DFT results

Crystal, Symmetry, System, Functional, Remark, Average volume per atom [Å³ per atom], experimental value
In2Ga2P3As, P3m1, -, r²SCAN, -, 23.6, -
CClN, I4mm, at 1.5 GPa, vdW-DF3-opt1, -, 19.2, CClN (Pmmn) at ambient pressure: volume = 21.63 Å³/atom (diffraction)
Fe6In2SnPb3, Imm2, at 3 GPa, PBEsol, not the ground state, 17.6, -
Ba₂Ag₂ZnO₂S₂, No. 139, -, SevenNet-0+D3(BJ) (machine-learned potential), -, 18.6, -
SrAuBi, No. 194, -, WC, -, 29.1, volume = 28.80 Å³/atom (diffraction)
V₃Ni₄, No. 139, -, MACE-MPA-0 (machine-learned potential), -, 12.0, -
C6H4S4, P-1, at 1 GPa, r2SCAN+D3(BJ), -, 13.2, "C6H4S4 (P-1) at ambient pressure: volume = 14.46 Å³/atom (100 K, diffraction)"
BaIrPb, No. 129, -, OFR2, -, 28.6, -